| Crystal | Space group | expt. | Theory | Remark | Result |
|---|---|---|---|---|---|
| ZnP2O6 | Cc | - | DFT (r2SCAN) | - | slope of Eg versus pressure 68.4 meV/GPa; computed slope of Eg versus the natural logarithm of volume -2.32 eV; computed change in the smallest direct energy gap per unit volumetric strain -2.48 eV; hydrostatic bulk modulus 34.0 GPa |
| CsXeF7 | P213 | - | DFT (r2SCAN) | - | slope of Eg versus pressure -18.9 meV/GPa; computed slope of Eg versus the natural logarithm of volume 0.30 eV; computed change in the smallest direct energy gap per unit volumetric strain 0.23 eV; hydrostatic bulk modulus 16.1 GPa |
| MnBiO4 | P2/c | - | r2SCAN+U | - | slope of Eg versus pressure -15.7 meV/GPa; computed slope of Eg versus the natural logarithm of volume 1.76 eV; computed change in the smallest direct energy gap per unit volumetric strain 1.41 eV; d ln μ/d ln V of the magnetic moment μ 0.29; hydrostatic bulk modulus 112 GPa |
| C12H10CoN8 | P-1 | - | r2SCAN+rVV10 | - | slope of Eg versus pressure -23.7 meV/GPa; computed slope of Eg versus the natural logarithm of volume 0.35 eV; computed change in the smallest direct energy gap per unit volumetric strain 0.27 eV; d ln μ/d ln V of the magnetic moment μ -0.01; hydrostatic bulk modulus 14.6 GPa |
| MgCaSrSbAs | Cmc21 | - | r2SCAN+rVV10 | - | slope of Eg versus pressure -24.3 meV/GPa; computed slope of Eg versus the natural logarithm of volume 1.03 eV; computed change in the smallest direct energy gap per unit volumetric strain 0.82 eV; hydrostatic bulk modulus 42.3 GPa |
| Li3GaB2O6 | P-1 | - | DFT (r2SCAN) | - | slope of Eg versus pressure 80.4 meV/GPa; computed slope of Eg versus the natural logarithm of volume -4.58 eV; computed change in the smallest direct energy gap per unit volumetric strain -4.06 eV; hydrostatic bulk modulus 56.9 GPa |
| Mg7(HPO4)4(PO4)2 | P-1 | - | DFT (r2SCAN) | - | slope of Eg versus pressure 57.8 meV/GPa; computed slope of Eg versus the natural logarithm of volume -6.07 eV; computed change in the smallest direct energy gap per unit volumetric strain -6.55 eV; hydrostatic bulk modulus 105 GPa |
| RuInF6 | C2/m | - | r2SCAN+rVV10 | - | slope of Eg versus pressure -8.7 meV/GPa; computed slope of Eg versus the natural logarithm of volume 0.34 eV; computed change in the smallest direct energy gap per unit volumetric strain 0.19 eV; d ln μ/d ln V of the magnetic moment μ 0.11; hydrostatic bulk modulus 39.7 GPa |
| CsIOF4 | Pnma | - | DFT (r2SCAN) | - | slope of Eg versus pressure 10.5 meV/GPa; computed slope of Eg versus the natural logarithm of volume -0.14 eV; computed change in the smallest direct energy gap per unit volumetric strain -0.14 eV; hydrostatic bulk modulus 13.1 GPa |
| TiAlCa2O5 | Cc | - | r2SCAN+U | - | slope of Eg versus pressure -28.7 meV/GPa; computed slope of Eg versus the natural logarithm of volume 3.75 eV; computed change in the smallest direct energy gap per unit volumetric strain 3.98 eV; d ln μ/d ln V of the magnetic moment μ 0.15; hydrostatic bulk modulus 131 GPa |
| CaCr4(PO4)4 | P1 | - | r2SCAN+U | - | slope of Eg versus pressure -19.1 meV/GPa; computed slope of Eg versus the natural logarithm of volume 1.23 eV; computed change in the smallest direct energy gap per unit volumetric strain 1.39 eV; d ln μ/d ln V of the magnetic moment μ 0.08; hydrostatic bulk modulus 64.1 GPa |
| HfSrO3 | P4mm | - | DFT (r2SCAN) | - | slope of Eg versus pressure 12.6 meV/GPa; computed slope of Eg versus the natural logarithm of volume -2.12 eV; computed change in the smallest direct energy gap per unit volumetric strain -0.29 eV; hydrostatic bulk modulus 168 GPa |
| SrCuTe2O6 | C2/c | - | DFT (r2SCAN) | - | slope of Eg versus pressure -3.5 meV/GPa; computed slope of Eg versus the natural logarithm of volume 0.16 eV; computed change in the smallest direct energy gap per unit volumetric strain 0.18 eV; d ln μ/d ln V of the magnetic moment μ -0.07; hydrostatic bulk modulus 45.5 GPa |
| Cr3La2O12 | Fddd | - | DFT (r2SCAN) | - | slope of Eg versus pressure 11.8 meV/GPa; computed slope of Eg versus the natural logarithm of volume -0.69 eV; computed change in the smallest direct energy gap per unit volumetric strain -0.69 eV; hydrostatic bulk modulus 58.9 GPa |
| InNa2K3O4 | P21/c | - | DFT (r2SCAN) | - | slope of Eg versus pressure 67.7 meV/GPa; computed slope of Eg versus the natural logarithm of volume -3.01 eV; computed change in the smallest direct energy gap per unit volumetric strain -3.08 eV; hydrostatic bulk modulus 44.4 GPa |
| GaEu3O6 | Cmc21 | - | DFT (r2SCAN) | - | slope of Eg versus pressure 3.9 meV/GPa; computed slope of Eg versus the natural logarithm of volume -0.52 eV; computed change in the smallest direct energy gap per unit volumetric strain -0.48 eV; d ln μ/d ln V of the magnetic moment μ 0.14; hydrostatic bulk modulus 132 GPa |
| SrZrO3 | Cmcm | SrZrO3 (Pnma): bulk modulus 157 GPa (powder, quoted from McKnight et al. and Knight and Bull) | DFT (r2SCAN) | - | slope of Eg versus pressure 19.2 meV/GPa; computed slope of Eg versus the natural logarithm of volume -3.06 eV; computed change in the smallest direct energy gap per unit volumetric strain -3.14 eV; hydrostatic bulk modulus 160 GPa |
| Ag2GaSbSe4 | I-4 | - | r2SCAN+rVV10 | - | slope of Eg versus pressure -5.9 meV/GPa; computed slope of Eg versus the natural logarithm of volume 0.31 eV; computed change in the smallest direct energy gap per unit volumetric strain 1.45 eV; hydrostatic bulk modulus 52.9 GPa |
| ilmenite-type SnMnO3 | - | SnMnO3 (perovskite structure, Pnma): bulk modulus 196 GPa (powder, isothermal, zero-pressure value from 7-20 GPa data, derivative assumed 4, static compression) | r2SCAN+U | - | slope of Eg versus pressure -1.0 meV/GPa; computed slope of Eg versus the natural logarithm of volume 0.16 eV; computed change in the smallest direct energy gap per unit volumetric strain 0.15 eV; d ln μ/d ln V of the magnetic moment μ 0.08; hydrostatic bulk modulus 155 GPa |
| AlGaBaO4 | C2 | - | DFT (r2SCAN) | - | slope of Eg versus pressure 50.0 meV/GPa; computed slope of Eg versus the natural logarithm of volume -3.89 eV; computed change in the smallest direct energy gap per unit volumetric strain -3.89 eV; hydrostatic bulk modulus 77.8 GPa |
| PdSeO3 | P21/m | - | r2SCAN+rVV10 | - | slope of Eg versus pressure 20.1 meV/GPa; computed slope of Eg versus the natural logarithm of volume -0.58 eV; computed change in the smallest direct energy gap per unit volumetric strain -1.44 eV; hydrostatic bulk modulus 28.8 GPa |
| In3ScY2Se6 | C2/m | - | r2SCAN+rVV10 | - | slope of Eg versus pressure -132 meV/GPa; computed slope of Eg versus the natural logarithm of volume 5.83 eV; computed change in the smallest direct energy gap per unit volumetric strain 2.51 eV; hydrostatic bulk modulus 44.2 GPa |
| Nd3Au3Sb4 | I-43d | - | r2SCAN+rVV10 | 4f levels left out | slope of Eg versus pressure -2.6 meV/GPa; computed slope of Eg versus the natural logarithm of volume 0.23 eV; computed change in the smallest direct energy gap per unit volumetric strain -1.44 eV; hydrostatic bulk modulus 87.0 GPa |
| monoclinic tridymite (SiO2) | Cc | SiO2 (amorphous): bulk modulus 36.5 GPa (isothermal) | DFT (r2SCAN) | - | slope of Eg versus pressure 122 meV/GPa; computed slope of Eg versus the natural logarithm of volume -2.24 eV; computed change in the smallest direct energy gap per unit volumetric strain -2.24 eV; hydrostatic bulk modulus 18.3 GPa |
| NdRbSe2 | R-3m | - | r2SCAN+rVV10 | 4f levels left out | slope of Eg versus pressure -51.6 meV/GPa; computed slope of Eg versus the natural logarithm of volume 1.99 eV; computed change in the smallest direct energy gap per unit volumetric strain 2.16 eV; hydrostatic bulk modulus 38.7 GPa |
| RuCoBa2O6 | C2/m | - | r2SCAN+U | - | slope of Eg versus pressure 3.5 meV/GPa; computed slope of Eg versus the natural logarithm of volume -0.43 eV; computed change in the smallest direct energy gap per unit volumetric strain -0.47 eV; d ln μ/d ln V of the magnetic moment μ 0.26; hydrostatic bulk modulus 122 GPa |
| C6H4Br2S | P21/c | - | r2SCAN+rVV10 | - | slope of Eg versus pressure -116 meV/GPa; computed slope of Eg versus the natural logarithm of volume 1.28 eV; computed change in the smallest direct energy gap per unit volumetric strain 1.25 eV; hydrostatic bulk modulus 11.1 GPa |
| C3H2N2O3 | P21/c | - | r2SCAN+rVV10 | - | slope of Eg versus pressure -48.6 meV/GPa; computed slope of Eg versus the natural logarithm of volume 0.93 eV; computed change in the smallest direct energy gap per unit volumetric strain 1.23 eV; hydrostatic bulk modulus 19.2 GPa |
| CoRuF6 | P1 | - | r2SCAN+U | - | slope of Eg versus pressure -12.0 meV/GPa; computed slope of Eg versus the natural logarithm of volume 0.78 eV; computed change in the smallest direct energy gap per unit volumetric strain 0.71 eV; d ln μ/d ln V of the magnetic moment μ 0.10; hydrostatic bulk modulus 65.6 GPa |
| Ca2Ba2As2O | I4/mmm | - | r2SCAN+rVV10 | - | slope of Eg versus pressure -53.8 meV/GPa; computed slope of Eg versus the natural logarithm of volume 2.75 eV; computed change in the smallest direct energy gap per unit volumetric strain 2.75 eV; hydrostatic bulk modulus 51.1 GPa |
| K2P2S6 | Immm | - | r2SCAN+rVV10 | - | slope of Eg versus pressure -78.7 meV/GPa; computed slope of Eg versus the natural logarithm of volume 1.26 eV; computed change in the smallest direct energy gap per unit volumetric strain 1.13 eV; hydrostatic bulk modulus 16.0 GPa |
| Yb2Cu3(TeO3)4Cl4 | P-1 | - | r2SCAN+rVV10 | - | slope of Eg versus pressure 9.3 meV/GPa; computed slope of Eg versus the natural logarithm of volume -0.39 eV; computed change in the smallest direct energy gap per unit volumetric strain -0.37 eV; d ln μ/d ln V of the magnetic moment μ 0.02; hydrostatic bulk modulus 41.7 GPa |